Calculations on AcNiGa (P4/nmm, No. 129) with r2SCAN meta-GGA yield a V/N of 23.3 Å^3/atom. Calculations on TiIrGe (F-43m, No. 216) with r2SCAN meta-GGA yield a total magnetic moment per atom of 0.00 μB/atom. With r2SCAN meta-GGA, we obtain for Li2CuZn (Fm-3m, No. 225) a total magnetic moment per atom of 0.00 μB/atom. With r2SCAN meta-GGA, we obtain for SrNiO2 (Cmcm) a V/N of 13.8 Å^3/atom. Experimentally, it has a volume of 14.34 Å³/atom (diffraction). Calculations on Mg2Sc2Zr2N3 (P-3m1) with r2SCAN meta-GGA (remark: the magnetic order is undecided) yield a largest atomic magnetic moment of 0.09 Bohr magnetons, a saturation magnetization of 0.05 T, a magnitude of the spin polarization at the Fermi level of 34 % and an energy by which FM order is favored over the best competing order of 3.6 meV per magnetic atom. With r2SCAN meta-GGA, we obtain for Ag6Al10B (R3m) a computed band gap of 0.00 eV. Calculations on GdSc3S6 (P63/m, No. 176) with r2SCAN meta-GGA yield a shear modulus of 18 GPa and an E-modulus of 50 GPa. With r2SCAN meta-GGA, we obtain for Tc33Ni9Pd22 (P-6m2, No. 187) (remark: the magnetic order is undecided) a total magnetic moment per atom of 0.05 μB/atom.